We ran r2SCANh on wurtz-kesterite Li2Se4SnZn and found that its calculated band gap is 2.67 eV. Measurements on it find a band gap of 1.87 eV (monoclinic).
We ran r2SCAN with independent particles and r2SCAN's gap, at 589 nm on LiBaF3 (space group Pm-3m) (on the r2SCAN structure) and found that its real part of the refractive index is 1.61 and its birefringence Δn is 0.000. Experimentally, it has a refractive index of 1.544 (at 632.8 nm).
When rock-salt EuS is calculated with DFT-PBE, the single-crystal elastic constant C33 is 134 GPa, the single-crystal elastic constant C44 is 28.7 GPa and the single-crystal elastic constant C66 is 28.7 GPa. Measurements on it find a C44 of 27 GPa (ultrasonic velocity).
We ran r2SCAN-L on rutile-type CoF2 and found that its ΔHf is -2.02 eV per atom. Experimentally, it has a formation enthalpy of -692 kJ/mol (298 K).
When SrGa2S4 (space group Fddd) is calculated with r2SCAN+D3, the cell parameter a is 12.198 angstrom, the b lattice parameter is 20.478 angstrom and the length of lattice vector c is 20.806 angstrom. Measurements on it find a = 12.222, b = 20.501, c = 20.843 Å (orthorhombic layered, single crystal, 293 K, Fddd setting, single-crystal XRD, on the paper's own axes).
When CdI2-type Br2Co is calculated with RPBE, the calculated band gap is 0.61 eV. Measurements on Br2Co (P-3m1) find a band gap of 3.0 eV (film, 1 layer, scanning tunnelling spectroscopy).
We ran PBE0 on brucite H2MgO2 and found that its effective isotropic shear modulus μ is 35.8 GPa, its aggregate Young's modulus is 84.8 GPa, its orientation-averaged Poisson's ratio is 0.184, its single-crystal elastic constant C11 is 163 GPa, its single-crystal elastic constant C12 is 46.8 GPa and its single-crystal elastic constant C13 is 8.6 GPa. Experiment gives H2MgO2 (P-3m1) a shear modulus of 33.4 GPa (Brillouin elastic constants), a C11 of 156.7 GPa (brucite, trigonal, single crystal, 300 K, Brillouin scattering), a C12 of 44.4 GPa (brucite (CdI2-type, trigonal), single crystal, 300 K, Brillouin spectroscopy) and a C13 of 12 GPa (brucite, trigonal, single crystal, 300 K, Brillouin scattering).
When Ge3V5 (space group I4/mcm) is calculated with revPBE+D3, the mean atomic volume is 13.1 Å³ per atom. When Ge3V5 (P63/mcm) is measured, the volume is 14.23 Å³/atom (diffraction).
When B6K (space group Pm-3m) is calculated with revPBE+D3, the cell parameter a is 4.191 angstrom. When it is measured, a = 4.232 Å (CaB6 type, 300 K, X-ray diffraction).
We ran rev-vdW-DF2 on PbCl2-type ThS2 (space group Pnma) and found that its mean atomic volume is 22.2 Å³ per atom. In the lab, it shows a volume of 22.29 Å³/atom (diffraction).
We ran BEEF-vdW on Ba2NiO6W (space group Fm-3m) and found that its mean atomic volume is 13.6 Å³ per atom. In experiments on Ba2NiO6W (Fm-3m), the volume is 13.11 Å³/atom (diffraction).
We ran rVV10 on CaMn2O4 (space group Pbcm) and found that its ΔHf is -2.32 eV per atom.
We ran B3LYP on GdScO3 (space group Pnma) and found that its ΔHf is -3.83 eV per atom.
We ran DFT-HSE06 on zinc-blende AlAs and found that its calculated lowest direct bandgap is 2.81 eV. Experimentally, it has a smallest direct gap of 3.0 eV (298 K).
We ran BEEF-vdW on ThMn12-type Be12Ti and found that its effective isotropic shear modulus μ is 137 GPa, its aggregate Young's modulus is 304 GPa, its orientation-averaged Poisson's ratio is 0.107, its single-crystal elastic constant C11 is 361 GPa, its single-crystal elastic constant C12 is 0.4 GPa and its single-crystal elastic constant C13 is 35.6 GPa. In experiments on it, the shear modulus is 128 GPa (D2b), the Young's modulus is 282 GPa (D2b) and the Poisson's ratio is 0.099 (D2b).
When La2O2Te (space group I4/mmm) is calculated with vdW-DF-cx, the cell parameter a is 4.095 angstrom and the length of lattice vector c is 12.919 angstrom. Experimentally, it has a = 4.119, c = 13.085 Å (powder X-ray diffraction).
When montebrasite (AlHLiO5P) is calculated with DFT-r2SCAN, the ε_inf is 2.64.
We ran G0W0@r2SCAN, plus r2SCAN's shift by spin-orbit coupling on CaI2 (space group P-3m1) (based on the r²SCAN-rVV10 crystal structure) and found that its calculated lowest direct bandgap is 6.39 eV.
We ran DFT-r2SCAN on CInTi2 MAX phase and found that its ΔHf is -0.79 eV per atom.
When Ag2RbS4Sb (space group P3221) is calculated with RPBE (remark: it relaxed far from the starting structure), the ΔHf is -0.40 eV per atom.
We ran BLYP on corundum-type O3Ti2 and found that its mean atomic volume is 10.8 Å³ per atom. Measurements on it find a volume of 10.44 Å³/atom (diffraction).
When Bi2MnTe4 (space group R-3m) is calculated with DFT-r2SCAN, the atomisation energy per atom is 2.75 eV per atom.
We ran rev-vdW-DF2 on hexagonal LuMnO3 (space group P63cm) and found that its cell parameter a is 6.001 angstrom and its length of lattice vector c is 11.451 angstrom. Experiment gives LuMnO3 (P63cm) a = 6.046, c = 11.367 Å (300 K, neutron powder diffraction).
We ran LAK on corundum (Al2O3) and found that its ΔHf is -3.27 eV per atom. Measurements on Al2O3 (R-3c) find a formation enthalpy of -1674.8 kJ/mol (corundum, 298 K).
When S11Ta2Tl4 (space group P-1) is calculated with r2SCAN0, the calculated lowest direct bandgap is 3.22 eV.
We ran B3LYP on ClMoNa3O4 (space group P4/nmm) and found that its calculated lowest direct bandgap is 6.24 eV.
When AuLa (space group Pnma) is calculated with r2SCAN+D3, the mean atomic volume is 27.1 Å³ per atom.
We ran r2SCAN+rVV10 on FeMo2O8Rb (space group P-3m1) (remark: with HSE06's ε∞) and found that its maximum Gamma-point phonon wavenumber with the LO-TO correction is 979 cm⁻¹.
We ran B3LYP on monoclinic Cu6Sn5 and found that its bulk modulus B is 69 GPa. Experimentally, it has a bulk modulus of 84.4 GPa (ultrasonic pulse-echo).
When tolbachite (CuCl2) (space group C2/m) is calculated with r2SCAN+U+rVV10, the cell parameter a is 6.709 angstrom, the b lattice parameter is 3.296 angstrom, the length of lattice vector c is 6.517 angstrom and the angle between the a and c axes is 118.40 degrees. As measured, it has a = 6.904, b = 3.3, c = 6.824 Å (298 K, powder X-ray diffraction, on the paper's own axes).
We ran vdW-DF2 on UAs2 (space group P4/nmm) and found that its ΔHf is -0.78 eV per atom. When UAs2 (P4/nmm) is measured, the formation enthalpy is -252 kJ/mol (298 K).
When zinc-blende MgS is calculated with DFT-r2SCAN, the calculated lowest direct bandgap is 4.14 eV.